Computed values

At the r²SCAN level, orthorhombic Ba3HfTi2O9 in Pmm2, orthorhombic shows a formation energy of -3.54 eV/atom.
At the LDA level, rhombohedral NaSbTe2 in R-3m, rhombohedral (under uniaxial strain of +1.2% in the [0001] direction) shows a hole mass (harmonic mean over directions) of 0.473 m_e, an energy relative to the unstrained cell of 0.384 meV/atom and a uniaxial stress, positive in tension of 0.392 GPa.
According to GW (G0W0 from PBE), zinc-blende GaN (under uniaxial strain of +0.75% in the [001] direction) has a calculated band gap of 2.38 eV. Experimentally, unstrained GaN (cubic, F-43m) has a band gap of 3.3 eV.
At the PET-MAD-S 1.6 (machine-learned potential) level, tetragonal RbAgO in I4/mmm, tetragonal (relaxed from I4/mmm) shows a volume of 24.3 Å³/atom. In experiments on RbAgO (I4/mmm), the volume is 23.74 Å³/atom (diffraction).
At the TASK level, WSTe in R3m shows a hole mass (harmonic mean over directions) of 0.698 m_e.
According to mBJ, monoclinic Na2AlInSi4O12 in C2, monoclinic ((001) biaxial strain, ε = -1.2%) has a mean electron effective mass of 0.53 m_e.
At the GGA-PBE level, Ta in Im-3m shows a volume of 18.3 Å³/atom. As measured, it has a volume of 18.01 Å³/atom (diffraction).
At the GGA-PBEsol level, trigonal TaSiC2 in P3m1, trigonal (P3m1-ordered, unlike-pair fraction 12%) shows a formation energy of -0.03 eV/atom.
According to GGA-PBE, cubic CdS in F-43m, cubic ((111) biaxial strain, ε = +1.5%) (remark: doubtful) has a static dielectric constant of 10.6. When unstrained CdS (P63mc) is measured, the static permittivity is 9.3.
According to PET-OMat-S (machine-learned potential), Au2In2Bi in P3m1 has a shear modulus (Hill average) of 5.37 GPa, a Young's modulus (Hill average) of 15.53 GPa, an elastic constant C11 of 62.10 GPa, an elastic constant C12 of 47.49 GPa, an elastic constant C13 of 43.42 GPa and an elastic constant C33 of 45.86 GPa.
According to LDA, tetragonal ZnSnO2 in P4/nmm, tetragonal has a volume of 14.0 Å³/atom.
At the r²SCAN+D3(BJ) level, tetragonal CdSnO2 in P4mm, tetragonal (under 2 GPa) shows a volume of 15.9 Å³/atom.
According to PBE+D3(BJ), tetragonal P2OTe2 in P4/nmm, tetragonal has a volume of 19.6 Å³/atom.
According to WC, trigonal Al2AsSb in P3m1, trigonal ((0001) biaxial strain, ε = -3%) has a volume of 24.8 Å³/atom.
At the GGA-PBE level, orthorhombic PrFe2Co3Si3 in Cmcm, orthorhombic shows a lattice constant a of 3.754 Å, a lattice constant b of 11.73 Å and a lattice constant c of 11.52 Å.
According to PET-OMat-S (machine-learned potential), Hg3Mg3SeTe5 in P3m1 has a shear modulus (Hill average) of 13.04 GPa, a Young's modulus (Hill average) of 34.78 GPa, an elastic constant C11 of 54.51 GPa, an elastic constant C12 of 29.71 GPa, an elastic constant C13 of 21.66 GPa and an elastic constant C33 of 59.34 GPa.
According to GGA-PBEsol, orthorhombic Sb2Te in Cmce, orthorhombic (under 6 GPa) has a lattice constant a of 4.338 Å, a lattice constant b of 12.90 Å, a lattice constant c of 11.26 Å, a density of 7.824 g/cm³ and a mean distance to the nearest neighbour of 2.856 Å.
At the r²SCAN level, LiVOF3 in P21 shows a largest spin moment on one atom of 1.090 μB.
According to r²SCAN, orthorhombic MoRu in Amm2, orthorhombic (remark: doubtful: it includes the strain energy of another functional's geometry) has a formation energy of 0.20 eV/atom.
According to GGA-PBE, orthorhombic NbWCO in Pmma, orthorhombic (constrained to the NbWCN lattice) has a density of states within about 0.2 eV of the Fermi level of 0.483 states/eV per atom.
According to rev-vdW-DF2, trigonal HfTiSe2Te2 in P3m1, trigonal ((0001) biaxial strain, ε = -0.5%) has an energy relative to the unstrained cell of 0.426 meV/atom and a mean in-plane stress, positive in tension of -0.509 GPa.
At the MACE-MPA-0 (machine-learned potential) level, cubic Ca2OsH6 in Fm-3m, cubic ((110) biaxial strain, ε = -1%) shows a lowest optical phonon at the zone centre (negative if imaginary) of 141.0 cm⁻¹.
At the GGA-PBEsol level, rhombohedral B2NP in R3m, rhombohedral shows an elastic constant C44 of 181.9 GPa.
At the PBE+U level, monoclinic NaFeO2 in C2/m, monoclinic ((001) biaxial strain, ε = +2%) shows a largest spin moment on one atom of 4.183 μB. In experiments on unstrained NaFeO2 (β, Pna21), the ordered moment is 4.2 μB (for Fe, 290 K).
At the MEAM (force field) level, tetragonal Fe2Co3Ni3 in P-4m2, tetragonal ((001) biaxial strain, ε = +0.5%) shows a volume of 11.3 Å³/atom.
At the RPBE level, a sheet of AsSbSTe2 (biaxially strained in plane by +0.8%) (remark: doubtful) shows an ionization energy of 5.62 eV.
According to GGA-PBEsol, monoclinic ZrTiO4 in P2/c, monoclinic ((010) biaxial strain, ε = +2%) has a calculated band gap of 2.80 eV. Measurements on unstrained ZrTiO4 (alloy, Pbcn) find a band gap of 3.65 eV (diffuse reflectance at room temperature).
According to optB88-vdW, HfSSe in P-3m1 (P-3m1 order with 25% unlike pairs) has an energy relative to the P3m1 order with 25% unlike pairs of -2.964 meV/atom.
According to r²SCAN+rVV10, orthorhombic Mo2S3Se in Pmn21, orthorhombic has a calculated band gap of 0.81 eV. Experiment gives Mo2S3Se (alloy, P63/mmc) an optical gap of 1.79 eV (1 layer, photoluminescence).
At the GGA-PBEsol level, rock-salt ZrN in Fm-3m, cubic shows a density of states at the Fermi level of 0.327 states/eV per atom and a mean Fermi velocity of 10.43 10⁵ m/s.
According to RPBE, Al4NPAs2 in Cm (-3% biaxial strain in the (001) plane) (remark: doubtful: the gap is so narrow that the bands may be crossed or inverted) has a calculated band gap of 0.12 eV.
At the GGA-PBEsol level, a sheet of BiSbTe3 (biaxially strained in plane by -1%) shows a mean electron effective mass of 0.09 m_e.